DFT results

LaTaO4 (space group No. 36) | r2SCAN+rVV10 | computed smallest direct band-gap energy Eg,dir: 3.87 eV
Na4SnSe4 (space group No. 114) | HSE06 hybrid DFT | computed smallest direct band-gap energy Eg,dir: 2.48 eV
γ-GeSe (space group No. 186) | HSE06 hybrid DFT | computed smallest direct band-gap energy Eg,dir: 1.20 eV [experiment: GeSe (Pnma): smallest direct gap 1.15 eV (single crystal, room-temperature absorption)]
NaDyTi2O6 (space group No. 31) | HSE06 hybrid DFT (remark: 4f levels left out) | computed smallest direct band-gap energy Eg,dir: 4.14 eV
Cd2Br5(CN) (space group No. 8) | HSE06 hybrid DFT | computed smallest direct band-gap energy Eg,dir: 2.67 eV
PdPtSn2Se2 (space group P21) | HSE06 hybrid DFT | computed smallest direct band-gap energy Eg,dir: 0.59 eV
LiLa2O2(PO4) (space group C2) | HSE06 hybrid DFT | computed smallest direct band-gap energy Eg,dir: 6.48 eV
Na2GeSeCl2 (space group No. 11) | HSE06 hybrid DFT | computed smallest direct band-gap energy Eg,dir: 1.04 eV
CaAlTaO5 (space group C2/c) | HSE06 hybrid DFT | computed smallest direct band-gap energy Eg,dir: 5.65 eV | computed band gap with SOC: 5.54 eV
BaHgCl2F (space group No. 139) | HSE06 hybrid DFT | computed smallest direct band-gap energy Eg,dir: 3.39 eV
Pb2OF2 (space group No. 132) | HSE06 hybrid DFT | computed smallest direct band-gap energy Eg,dir: 3.95 eV
LiBF4 (space group No. 88) | r2SCAN+rVV10 | computed smallest direct band-gap energy Eg,dir: 9.82 eV
Zn(OH)F (space group No. 160) | HSE06 hybrid DFT | computed smallest direct band-gap energy Eg,dir: 5.17 eV
Cu2SiTe3 (space group No. 9) | HSE06 hybrid DFT | computed smallest direct band-gap energy Eg,dir: 0.95 eV
LiSbS2 (space group No. 15) | HSE06 hybrid DFT | computed smallest direct band-gap energy Eg,dir: 1.00 eV
FeIn2GaSe4 (space group No. 1) | HSE06 hybrid DFT | computed smallest direct band-gap energy Eg,dir: 1.15 eV
Sn4Se3Cl2 (space group No. 164) | HSE06 hybrid DFT | computed smallest direct band-gap energy Eg,dir: 0.53 eV | computed band gap with SOC: 0.47 eV
AcMgSnH (space group No. 156) | r2SCAN+rVV10 | computed smallest direct band-gap energy Eg,dir: 0.85 eV
Sr2CdP2 (space group Pmmn) | r2SCAN meta-GGA | computed smallest direct band-gap energy Eg,dir: 1.04 eV
Sr3Ca3P2Cl6 (space group No. 199) | HSE06 hybrid DFT | computed smallest direct band-gap energy Eg,dir: 2.64 eV
Zn4AlPS4 (space group No. 82) | HSE06 hybrid DFT | computed smallest direct band-gap energy Eg,dir: 3.21 eV
K3Ta3V2O14 (space group No. 157) | r2SCAN meta-GGA | computed smallest direct band-gap energy Eg,dir: 3.31 eV
cinnabar (HgS) (space group P3221) | HSE06 hybrid DFT | computed smallest direct band-gap energy Eg,dir: 2.55 eV [experiment: band gap 2.1 eV (red form)]
SrMn2N2 (space group No. 164) | HSE06 hybrid DFT | computed smallest direct band-gap energy Eg,dir: 1.18 eV
ZrICl (space group P-6m2) | HSE06 hybrid DFT | computed smallest direct band-gap energy Eg,dir: 1.13 eV
Rb2K2H3(OH) (space group No. 42) | HSE06 hybrid DFT | computed smallest direct band-gap energy Eg,dir: 4.37 eV
Cs2NaBiBr6 (space group No. 87) | HSE06 hybrid DFT | computed smallest direct band-gap energy Eg,dir: 4.17 eV | computed band gap with SOC: 3.13 eV
LiHg2GaSe4 (space group No. 82) | HSE06 hybrid DFT | computed smallest direct band-gap energy Eg,dir: 1.53 eV
NaVWO6 (space group Cm) | HSE06 hybrid DFT | computed smallest direct band-gap energy Eg,dir: 4.49 eV
InAlSiO4 (space group No. 14) | r2SCANh | computed smallest direct band-gap energy Eg,dir: 3.46 eV | theoretical density: 3.69 g/cc
LiHS (space group Ama2) | HSE06 hybrid DFT | computed smallest direct band-gap energy Eg,dir: 4.57 eV
La2O2Te (space group I4/mmm) | r2SCAN meta-GGA | computed smallest direct band-gap energy Eg,dir: 2.58 eV